DFT results

1. ordered Mg₀.₅Zn₀.₅Se₀.₂₅Te₀.₇₅ in Fmm2, -0.5% [100] uniaxial strain: MACE-MPA-0 (machine-learned potential) cell volume per atom 30.3 Å³ per atom
2. rock-salt CsBr in Fm-3m: DFT-PBEsol cell volume per atom 46.6 Å³ per atom
3. zinc-blende BP in F-43m: DFT-r2SCAN cell volume per atom 11.6 Å³ per atom [experiment: volume = 11.68 Å³/atom (diffraction)]
4. SnSc₂Se₄ in I-4m2: DFT-PBEsol cell volume per atom 24.5 Å³ per atom
5. Y₂Sc₂GaN₅ in R3m, -2% (0001) biaxial strain: SevenNet-l3i5 (machine-learned potential) cell volume per atom 12.2 Å³ per atom
6. Ni9Al3C in P4/mmm: DFT-PBE cell volume per atom 11.1 Å³ per atom
7. LaScO₃ in R-3c: revTPSS cell volume per atom 13.4 Å³ per atom [experiment: LaScO3 (Pnma): volume = 13.31 Å³/atom (diffraction)]
8. LiH in Fm-3m: WC cell volume per atom 8.1 Å³ per atom [experiment: volume = 8.16 Å³/atom (diffraction)]
9. ordered Ba₀.₅Sr₀.₅TiO₃ in Fm-3m, -1.5% (001) biaxial strain: MACE-MPA-0+D3(BJ) (machine-learned potential) cell volume per atom 12.2 Å³ per atom
10. MnGa₂O₄ in Fd-3m, -3% [110] uniaxial strain: MACE-MPA-0+D3(BJ) (machine-learned potential) cell volume per atom 11.0 Å³ per atom
11. K₃NbO₈ in I-42m, -2% (110) biaxial strain: PET-OMAD-S (machine-learned potential) cell volume per atom 14.6 Å³ per atom
12. Ga₃SbN₄ in Cm: DFT-PBEsol cell volume per atom 12.7 Å³ per atom
13. TiTaAl₄ in Amm2: DFT-r2SCAN cell volume per atom 15.8 Å³ per atom
14. ZrMoN₂ in P-3m1: DFT-PBEsol cell volume per atom 10.8 Å³ per atom
15. In₂AlAsSb₂ in P3m1, -1.6% (0001) biaxial strain: DFT-PBE cell volume per atom 31.2 Å³ per atom
16. GaAlSb2 in P-4m2: DFT-r2SCAN cell volume per atom 29.2 Å³ per atom
17. La2Ti2O5Se in P4/mmm: MACE-MPA-0 (machine-learned potential) cell volume per atom 14.7 Å³ per atom
18. TlAlTe₂ in I4/mcm: DFT (LDA) cell volume per atom 28.5 Å³ per atom
19. ZnV₂O₆ in C2, under 20 GPa: DFT-r2SCAN cell volume per atom 9.6 Å³ per atom [experiment: ZnV2O6 (C2) at ambient pressure: volume = 11.07 Å³/atom (diffraction)]
20. WGe2SiO8 in Immm, -1.2% biaxial strain in the (001) plane: DFT (LDA) cell volume per atom 9.3 Å³ per atom
21. CsPbClI₂ in Pmmm: DFT-PBEsol cell volume per atom 42.1 Å³ per atom
22. CsPbBr₂Cl in P4/mmm, +2% (110) biaxial strain: DFT-PBE cell volume per atom 42.3 Å³ per atom
23. antiperovskite ZnCNi₃: MACE-MPA-0 (machine-learned potential) cell volume per atom 10.6 Å³ per atom
24. LiAg₂H₆ in P321, -3% (10-10) biaxial strain: SevenNet-0 (machine-learned potential) cell volume per atom 9.3 Å³ per atom